Q: What does DFT-PBEsol give for Ba2SrSTeSe (Pm)?
A: The bulk modulus K is 40 GPa.

Task: estimate the vdW-DF result for Mn2FeAl3 (P4/mmm).
Answer: calculated VBM–CBM gap 0.00 eV

Task: estimate the r2SCAN+rVV10 result for the (110) face of Nb-Rh-Co compound Nb₂RhCo (P4/mmm) (4.0 Å film).
Answer: E_surf 2.76 J m⁻²

Task: estimate the HSEsol result for the (100) face of Nb-V-Mo compound Nb₈V₂Mo (C2/m) (15.1 Å film).
Answer: density of states within about 0.2 eV of the Fermi energy 0.993 states/eV per atom

Q: What does DFT-PBEsol give for the (001) surface of KLiCu2Cl4 (I222) (8.0 Å film)?
A: The valence band maximum below the vacuum level is 5.45 eV.

Task: estimate the DFT-HSE06 result for the (110) face of hafnium zirconium titanium nitride (Hf₂Zr₂TiN₅) (I4mm) (9.0 Å film).
Answer: E_vac − EF 1.92 eV

Task: estimate the DFT-r2SCAN result for the I_Se defect in lanthanum selenide (La₃Se₄) (I4̄3d) (1 in 16).
Answer: unit cell dimension a 9.160 angstrom, mean distance between the dopant and its 9 nearest neighbours 3.399 angstrom and relative variation of the volume per atom 1.797 %

Task: estimate the DFT-PBEsol result for the Pt-Ag-Au compound Pt₉Ag₅Au (Cm).
Answer: mass density 17.78 g/cm³, mean nearest-neighbor separation 2.766 angstrom, unit cell dimension a 4.796 angstrom, cell length b 8.305 angstrom, cell parameter along the c axis 11.80 angstrom and ∠(a, c) of the conventional cell 97.93 degrees

Task: estimate the r2SCAN+rVV10 result for NbPtS3Te (Pm).
Answer: density of states within about 0.4 eV of the Fermi energy 0.364 states/eV per atom

Q: What does r2SCAN+SOC give for Hf substituting for Sc in Sc2C (P-3m1) (1 in 18)?
A: The density of states within about 0.4 eV of the Fermi energy is 0.749 states/eV per atom.

Task: estimate the evGW0@r2SCAN result for Mn substituting for Ta in M-YTaO4 (C2/c) (1 in 4).
Answer: calculated largest gap near EF 3.531 eV and calculated energy separation between the highest filled and lowest empty states 3.531 eV
Measurements on undoped YTaO4 (C2/c) find an optical gap of 5.0 eV (single crystal, absorption edge from Tauc plots of polarized transmittance).

Task: estimate the r2SCAN+rVV10 result for the (101) face of Sc-Pd-Zn compound Sc₅Pd₄Zn (P4/mmm) (9.6 Å film).
Answer: E_surf 1.95 J m⁻²